Calculated properties

ordered W0.75Mo0.25S2 in Imm2, under uniaxial strain of -3% in the [100] direction by PBE+D3(BJ) => theoretical electronic band gap 0.87 eV [experiment: W0.75Mo0.25S2 (alloy, P63/mmc): optical gap 1.9 eV (1 layer, reflectance contrast at room temperature)]
NbSe2, two-dimensional crystal, strained -0.75% along both in-plane axes by r2SCAN => DOS near E_F (about ±0.2 eV) 0.876 states/eV per atom, total energy per atom referenced to zero strain 2.055 meV/atom, avg. in-plane σ_2D (tension > 0) -1.025 N/m
NiGaZn2 in P4/mmm, +1.5% biaxial strain parallel to (001) by PBEsol (remark: doubtful) => Fermi-surface average of v_F 7.036 10⁵ m/s
MoTaW2 in P4/mmm by SevenNet-0 (machine-learned potential) (remark: without LO-TO splitting) => highest-frequency Γ mode without LO–TO splitting 176 cm^-1
Au2PbP2 in Cmcm by PET-OMAD-S (machine-learned potential) => volume per atom 20.6 Å³ per atom [experiment: volume 20.64 Å³/atom (diffraction)]
Al6N5As in P3m1 by SevenNet-0 (machine-learned potential) (remark: doubtful: it relaxed to a cell whose proportions differ from the given one's by over 8%; without LO-TO splitting) => highest-frequency Γ mode without LO–TO splitting 746 cm^-1
B4 MgO, under uniaxial strain of -2.4% in the [1-100] direction by rigid-ion Morse (force field) (remark: without LO-TO splitting) => highest-frequency Γ mode without LO–TO splitting 616 cm^-1 [experiment: unstrained MgO (rocksalt, Fm-3m): highest zone-centre phonon 401 cm⁻¹ (powder, IR absorption)]
WSe2, sheet, +1.2% biaxial strain in its plane by PET-OMAD-S+D3(BJ) (machine-learned potential) => total energy per atom referenced to zero strain 3.777 meV/atom, avg. in-plane σ_2D (tension > 0) 1.574 N/m
B2NP in Pmm2 by LDA => theoretical electronic band gap 1.21 eV
PtSb2 in P31m, constrained to the PtBi2 lattice by r²SCAN+D3(BJ) => average nearest-neighbour interatomic distance 2.695 Å, ⟨d_NN⟩ (Sb site, 3-fold coordination) 2.713 Å
KLaHf2O6 in Pmm2 by PBE => theoretical electronic band gap 3.58 eV
Hf2ZrSnSe8 in I-42m by r2SCAN => volume per atom 24.2 Å³ per atom
ordered ZnSe0.5Te0.5 in P3m1 by PBE0 => theoretical electronic band gap 1.81 eV [experiment: ZnSe0.5Te0.5 (alloy, F-43m): band gap 2.3 eV]
α-NiS, under biaxial strain of +3.6% in the (0001) plane, other dimensions fixed by MACE-MPA-0 (machine-learned potential) => frequency of the lowest Γ-point optical mode (negative values denote imaginary frequencies) 31.28 cm^-1
BiSeI in Pnma by r2SCAN => electron effective mass m* 0.28 m_e
VRu2IrO8 in Cmm2 by LDA => DOS near E_F (about ±0.4 eV) 0.507 states/eV per atom